1. Zr4GaSi [I422], at 1.5 GPa: r²SCAN relative volume variation -1.213 %
2. C₁₂H₁₈Cd₂Cl₄N₆S₂ [No. 2]: r2SCAN+D4 (remark: doubtful: it includes the strain energy of another functional's geometry) E_f -0.29 eV per atom
3. NiPt₄Fe₅ [No. 123], uniaxial strain ε = +0.75% along [001]: HSE volume 13.8 Å3/atom
4. CeSF [No. 129], +1.5% biaxial (001) strain at constant perpendicular cell length: r²SCAN spin polarisation near the Fermi level 98.89 %, largest local magnetic moment (spin contribution) 0.957 μ_B
5. SnHgCd₂Te₄ [No. 1]: SCAN+rVV10 (remark: doubtful: it includes the strain energy of another functional's geometry) E_f -0.25 eV per atom
6. SeS [No. 1], biaxial ε∥ = +2%, (001) plane: rev-vdW-DF2 (remark: doubtful: it relaxed to a cell whose proportions differ from the given one's by over 8%) CBM effective mass 0.30 m₀
7. tetragonal Ru₂Sr₃O₇: TPSS total magnetic moment per atom 0.34 μ_B/atom
8. C15 Os₂Np: PBEsol+SOC DOS within ~0.2 eV of EF 1.845 states/eV per atom, largest local magnetic moment (spin contribution) 2.379 μ_B, magnitude of the largest atomic orbital magnetic moment 1.990 μ_B [measured: ordered moment 0.4 μB (polycrystal, for Np, Mössbauer hyperfine field)]
9. V₂CuScO₇ [No. 5]: r²SCAN (remark: doubtful) CBM effective mass 1.78 m₀
10. Ga₃InCo₄La₂ [No. 115], uniaxial strain ε = +1% along [001]: GGA-PBEsol volume 17.3 Å3/atom
11. monoclinic tetrathiafulvalene (C₆H₄S₄), under 4 GPa: r2SCAN+D3(BJ) volume 11.4 Å3/atom [measured: C6H4S4 (P21/c) at ambient pressure: volume 14.38 Å³/atom (290 K, diffraction)]
12. Ag₃V [No. 221]: r2SCAN+SOC DOS within ~0.2 eV of EF 0.516 states/eV per atom, largest local magnetic moment (spin contribution) 2.795 μ_B, magnitude of the largest atomic orbital magnetic moment 0.027 μ_B
13. Sc₃GeN₂ [No. 194]: PET-MAD-S 1.6 (machine-learned potential) E_f -1.73 eV per atom
14. Mn2C [P63/mmc], on the lattice of Mn2N: HSE DOS within ~0.2 eV of EF 0.380 states/eV per atom, shear modulus (VRH average) 242.9 GPa, aggregate Young's modulus Y (VRH) 595.2 GPa, C11 613.6 GPa, C12 194.1 GPa, C13 194.9 GPa
15. CaZn5O6 [P3m1]: LAK (remark: doubtful: it includes the strain energy of another functional's geometry) E_f -1.96 eV per atom
16. ScIr2Ga4 [R-3m]: HSE12s DOS within ~0.2 eV of EF 0.355 states/eV per atom
17. WO3 [P4/nmm], +4.5% shear strain between [100] and [001]: vdW-DF3-opt2 theoretical minimum vertical band gap 0.606 eV [measured: unstrained WO3 (P21/c): smallest direct gap 3.5 eV (direct optical gap, photoelectrochemical)]
18. low-temperature monoclinic BiBaO₃ [No. 14], biaxial ε∥ = +2%, (001) plane: PET-OMAD-S (machine-learned potential) ΔE vs. the undeformed cell 8.275 meV per atom, half-trace of the in-plane stress tensor (compression negative) 3.960 GPa
19. KH₂PO₃Se [No. 8], +2.4% shear, axes [100] and [010]: mBJ CBM effective mass 0.87 m₀
20. ZnPd₂Ag [No. 123], initial space group P4/mmm: optB88-vdW (remark: doubtful) mean Fermi velocity ⟨vF⟩ 9.225 10⁵ m/s
21. LaTaO4 [I41/a], at 5 GPa: HSE theoretical band gap Eg 6.33 eV
22. AlGa₃N₃Sb [No. 6]: PET-MAD-S 1.6 (machine-learned potential) shear modulus (VRH average) 29.19 GPa, aggregate Young's modulus Y (VRH) 76.50 GPa, Poisson's ratio (Voigt–Reuss–Hill average) 0.310, polycrystalline longitudinal sound velocity 4.475 km s⁻¹, polycrystalline shear wave velocity 2.346 km s⁻¹, Debye temperature (elastic) 312.3 K
23. Sn₂NaYS₄ [No. 10], fixed YAgSn₂S₄ cell: M11 theoretical band gap Eg 5.39 eV
24. Cu₅AuAg₂ [No. 71]: EAM (force field) polycrystalline shear wave velocity 1.533 km s⁻¹, Debye temperature (elastic) 213.6 K
25. ordered Mg₀.₂₅Hg₀.₇₅Te [No. 115]: PET-OMat-S (machine-learned potential) C44 19.33 GPa, Poisson's ratio (Voigt–Reuss–Hill average) 0.315, polycrystalline longitudinal sound velocity 2.810 km s⁻¹, polycrystalline shear wave velocity 1.461 km s⁻¹, Debye temperature (elastic) 146.9 K
26. RhNb₈ [No. 139]: r²SCAN volume 17.5 Å3/atom
27. Sc2CuGe3 [P-6m2]: N12 E_f -0.55 eV per atom
28. Cd₃Au₄Zr₂ [No. 12]: r²SCAN E_f -0.40 eV per atom
29. NiRuCo₄ [No. 187]: PBEsol+DMFT max. long-lived d moment (PM state) 0.848 μ_B, highest instantaneous on-site magnetic moment of the d electrons 1.639 μ_B, mass enhancement factor 2.113
30. BiAgRbCs [No. 38]: PET-MAD-S 1.6 (machine-learned potential) compression modulus 15 GPa
31. Ti₂Ca₂As₂OCl₂ [No. 139], biaxial ε∥ = +1.5%, (001) plane: GGA-PBEsol volume 18.9 Å3/atom
32. PdMn2B [Cmcm]: PBEsol+DMFT (remark: not the ground state) max. long-lived d moment (PM state) 1.401 μ_B, highest instantaneous on-site magnetic moment of the d electrons 2.410 μ_B, mass enhancement factor 3.070